DFT (r2SCAN) gives Pb₅Ge₃O₁₁ in P3 a bulk modulus B_0 of 38 GPa. Experiment gives it a bulk modulus of 39.51 GPa (trigonal, single crystal, 298 K, Hill average of single-crystal constants, adiabatic, ultrasonic pulse).
optB86b-vdW gives α-SnSe a bulk modulus B_0 of 32 GPa. Measurements on SnSe (Pnma) find a bulk modulus of 31.1 GPa (alpha-SnSe, GeS type, orthorhombic Pnma, synchrotron powder XRD in DAC).
HSEsol gives nantokite (CuCl) a bulk modulus B_0 of 56 GPa. In the lab, CuCl (F-43m) shows a bulk modulus of 39.3 GPa (sphalerite).
vdW-DF3-opt2 predicts that C15 ZrMo₂ has a bulk modulus B_0 of 198 GPa. In experiments on ZrMo2 (Fd-3m), the bulk modulus is 200.4 GPa (longitudinal and transverse sound velocities).